Simulation summary

HSE06 hybrid DFT run on orthorhombic VPd2 [Immm, No. 71], under uniaxial strain of -2.4% in the [001] direction, other dimensions fixed finished: lowest optical phonon at the zone centre (negative if imaginary) = 143.1 cm⁻¹
DFT (PBEsol) run on tetragonal LaAlGe [I4_1md, No. 109] (remark: without LO-TO splitting) finished: highest zone-center phonon frequency = 359 cm-1; vs measured: highest zone-centre phonon = 353 cm⁻¹ (body-centred tetragonal, single crystal, 300 K, polarised Raman)
HSE06 hybrid DFT run on cubic HfAuAgZn [F-43m, No. 216] finished: volume = 17.6 Å³/atom
HSE06 hybrid DFT run on Ga2AlNAs2 [Cm] finished: volume = 18.2 Å³/atom
evGW0@PBEsol run on orthorhombic Li2SiS3 [Cmc2_1, No. 36], at a pressure of 4 GPa finished: calculated smallest direct gap = 5.139 eV
r2SCAN meta-GGA run on SnS2 [P21] (remark: without LO-TO splitting) finished: highest zone-center phonon frequency = 399 cm-1; vs measured: SnS2 (P-3m1): highest zone-centre phonon = 339 cm⁻¹ (single crystal, room-temperature far-infrared reflectivity)
r2SCAN meta-GGA run on tetragonal Ti3Pd5 [P4/mmm, No. 123], -1.6% (110) biaxial strain finished: lattice constant a = 3.271 Å, lattice constant c = 11.26 Å, density = 9.316 g/cm³, mean distance to the nearest neighbour = 2.623 Å, shortest distance from Ti to its first shell of neighbours = 2.574 Å, longest distance from Ti to its first shell of neighbours = 3.271 Å; vs measured: unstrained Ti3Pd5 (tetragonal tP8, P4/mmm): a = 3.263, c = 11.436 Å
HSE06 hybrid DFT run on CaZnAl4 [F-43m] finished: density of states within about 0.2 eV of the Fermi level = 0.447 states/eV per atom